DFT results

orthorhombic BaPtHg (Pnma)
functional: DFT (r2SCAN)
volumetric mass density: 11.03 g/cc
E_coh: 3.45 eV atom⁻¹
electronic density of states at the Fermi level N(EF): 0.281 per eV per atom

hexagonal WMoSi₄ (P6₂22)
functional: DFT-PBE
volumetric mass density: 7.98 g/cc
signed distance to the hull of all other phases (positive above): 32 meV per atom
E_coh: 5.88 eV atom⁻¹
electronic density of states at the Fermi level N(EF): 0.032 per eV per atom

tetragonal GdPt₂Ge₂ (P4/nmm)
functional: DFT (r2SCAN)
volumetric mass density: 12.37 g/cc
signed distance to the hull of all other phases (positive above): 15 meV per atom
E_coh: 5.56 eV atom⁻¹
electronic density of states at the Fermi level N(EF): 0.48 per eV per atom

Co3FeO6 (R3)
functional: DFT-PBE
formation energy per atom: -1.07 eV atom⁻¹

cubic Hf₃GeO₈ (P4̄3m)
functional: hybrid DFT (HSE06)
net magnetic moment μ: 0.00 μB/atom

orthorhombic LiMn₂O₄ (Imma)
functional: hybrid DFT (HSE06)
Eg^HSE06: 2.10 eV
measured: LiMn2O4 (Fd-3m): band gap = 1.2 eV

hexagonal ZrNiSn (P6₃/mmc)
functional: DFT (r2SCAN)
volumetric mass density: 8.18 g/cc
E_coh: 5.03 eV atom⁻¹
electronic density of states at the Fermi level N(EF): 0.433 per eV per atom
measured: ZrNiSn (MgAgAs type, F-43m): density = 7.81 g/cm³ (X-ray density, X-ray powder diffraction)

cubic Ba₂ZnTeO₆ (Fm3̄m)
functional: DFT (r2SCAN)
theoretical energy gap: 1.56 eV
measured: Ba2ZnTeO6 (12-layer polytype, R-3m): band gap = 3.52 eV (powder, UV-visible absorption)